Simulation summary

Formula, Symmetry, System, Functional, Remark, Result, expt.
monoclinic InP3O9, "Cc, no. 9", (001) in-plane biaxial strain of +0.8%, PBE+D3(BJ), -, mean electron mass 0.64 m_e, -
ZrSi3O8, P-4m2, -, GGA-PBEsol, doubtful, mean electron mass 1.44 m_e, -
tetragonal BaSnHf2O6, "P4/mmm, no. 123", -, GGA-PBE, -, hole mass (harmonic mean over directions) 0.533 m_e, -
C40 CrSi2, "P6_222, no. 180", at 4.5 gigapascals, HSE, -, computed band gap 1.2 eV, CrSi2 (P6222) at ambient pressure: band gap 0.35 eV
theta-Al2O3, "C2/m, no. 12", (001) in-plane biaxial strain of +0.8%, GGA-PBEsol, -, "energy relative to the unstrained cell 1.420 meV/atom; mean in-plane stress, positive in tension 3.076 GPa", -
monoclinic CoGe, -, sheared by +4.5% between the [010] and [100] axes, GGA-PBE, -, density of states within about 0.2 eV of the Fermi level 0.563 states/eV per atom; energy relative to the unstrained cell 8.206 meV/atom; shear stress 4.290 GPa, -
tetragonal ordered HgSe0.8Te0.2, "I-4m2, no. 119", "ε_[001] = -2%, uniaxial", r²SCAN, -, mean transverse strain 0.850 %, -
orthorhombic Co2CS, "Pmn2_1, no. 31", using the Co2CSe cell parameters, GGA-PBE, -, mean distance to the nearest neighbour 2.005 Å; mean distance from the S site to its 4 nearest neighbours 2.343 Å, -